Simulation summary

| formula | symmetry | case | theory | remark | result | observed |
|---|---|---|---|---|---|---|
| Sc2S | P-3m1 | +1.2% uniaxial strain along [1-100] | WC | without LO-TO splitting | highest optical phonon frequency at Γ 345 cm^-1 | - |
| Ag2CdSeSiTe3 | Cm | - | r2SCAN0+SOC | - | calculated lowest direct band-gap energy E_dir 1.858 eV | - |
| CdS3Zn2 | I-4m2 | biaxially strained by -1.5% in the (001) plane | GGA-PBEsol | - | calculated lowest direct band-gap energy E_dir 1.549 eV | - |
| AlHg2In3Y6 | I4mm | - | r2SCAN+SOC | - | formation energy -0.62 eV/atom | - |
| Hf3N3Ta | R3m | - | GGA-PBEsol | - | mean density of states in a window of roughly ±0.2 eV centred on EF 0.453 states/eV per atom | - |
| Fe2Nb9Ru | C2/m | biaxially strained by +1% in the (001) plane | SevenNet-0 (machine-learned potential) | - | wavenumber of the lowest-lying optical phonon at the Brillouin zone centre (negative if imaginary) 25.81 cm^-1 | - |
| CMo3N3Ta | P3m1 | - | SevenNet-0 (machine-learned potential) | - | formation energy -0.26 eV/atom | - |
| Bi3CoMn3Ru5 | Imm2 | - | r²SCAN | - | magnetization M 1.12 μ_B/atom | - |
| Cd3GeI8 | R-3m | ε_biax = +1% in the (0001) plane, all other strains zero | HSE06 | - | calculated energy gap 2.53 eV | - |
| BaLaSi2 | Cmcm | - | r²SCAN | - | room-temperature resistivity 63.0 μΩ·cm | - |
| Ge | Cmmm | - | GGA-PBEsol | - | mean density of states in a window of roughly ±0.4 eV centred on EF 0.401 states/eV per atom; max. Γ phonon freq. (computed cell) 165.9 cm^-1 | - |
| H5IrSr2 | I4mm | - | MS1 | - | formation energy -0.63 eV/atom | - |
| CuFr5O2Po | P4/mmm | - | GGA-PBEsol | - | atomic volume 38.9 Å³ per atom | - |
| TiCuAl | Immm | - | GGA-PBEsol | without LO-TO splitting | highest optical phonon frequency at Γ 383 cm^-1 | - |
| HfO4Si | I41/amd | - | r2SCAN+D3(BJ) | - | static k value 11.5 | static permittivity 9.71 (powder, LCR meter at 1 MHz) |
| AgCuPt4Ti4 | Pmm2 | - | BLYP | doubtful: it includes the strain energy of another functional's geometry | formation energy -0.59 eV/atom | - |
| AuClCs2 | Cmcm | - | SCAN+rVV10 | - | mh* (harmonic average over directions) 0.560 m₀ | - |
| CGe3Si2 | Imm2 | - | HSE06 | - | max. Γ phonon freq. (computed cell) 670.8 cm^-1; alloy formation enthalpy from the Imm2 parent compounds Si5C and Ge5C 70.14 meV atom⁻¹ | - |
| RuSiTi | P-62m | - | HSE06 | - | mean density of states in a window of roughly ±0.2 eV centred on EF 0.390 states/eV per atom | - |
| HfN2Sn3Zr4 | Fmmm | at the lattice parameters of HfTi3Zr4N2 | HSE03 | doubtful | mean density of states in a window of roughly ±0.2 eV centred on EF 0.393 states/eV per atom | - |
| CaNiOS | Cmc21 | - | HSE06 | doubtful: it relaxed to a cell whose proportions differ from the given one's by over 8% | atomic volume 15.9 Å³ per atom | - |
| BiS2Sc | C2/c | under uniaxial strain of -0.8% in the [010] direction | GGA-PBEsol | - | lattice parameter a 16.85 Å; cell parameter along the b axis 3.607 Å; cell parameter along the c axis 6.317 Å; D_calc 5.546 g cm⁻³; mean nearest-neighbor separation 2.585 Å; shortest Bi nearest-neighbour distance 2.756 Å | - |
| B4Ir | R-3m | at the lattice parameters of NiB4 | r²SCAN | - | mean nearest-neighbor separation 1.699 Å; mean Ir-site bond distance (CN = 8) 2.111 Å | - |
| Ge2NbTaZr2 | Immm | - | r²SCAN | - | atomic volume 18.6 Å³ per atom | - |
| NbRuSi2 | P4/nmm | - | PET-OMat-S (machine-learned potential) | without LO-TO splitting | highest optical phonon frequency at Γ 370 cm^-1 | - |
| S4WZr | P2/m | - | r2SCAN+D3(BJ) | - | atomic volume 19.8 Å³ per atom | - |
| Ag2CuPt3 | P-3m1 | - | GGA-PBEsol | - | bulk modulus 207 GPa | - |
| Hf2S3Se3Sn | P3m1 | biaxially strained by +3% in the (0001) plane | BEEF-vdW | - | strain-induced change in total energy 17.75 meV atom⁻¹; average in-plane normal stress (+ tensile, − compressive) 3.474 GPa | - |
| Al2GaN4Y | Pmm2 | under uniaxial strain of +1.2% in the [010] direction | MACE-MPA-0+D3(BJ) (machine-learned potential) | - | strain-induced change in total energy 0.718 meV atom⁻¹; applied uniaxial stress (σ > 0 for tension) 1.483 GPa | - |
| AsLi2Rb | R-3m | - | GGA-PBEsol | - | conduction-band effective mass 0.16 m₀ | - |
| ordered Sr0.8Ba0.2Te | I4/mmm | - | GGA-PBEsol | without LO-TO splitting | highest optical phonon frequency at Γ 140 cm^-1 | - |
| AsGa2In2Sb3 | P3m1 | biaxially strained by +3% in the (0001) plane | r²SCAN | - | wavenumber of the lowest-lying optical phonon at the Brillouin zone centre (negative if imaginary) 31.86 cm^-1 | - |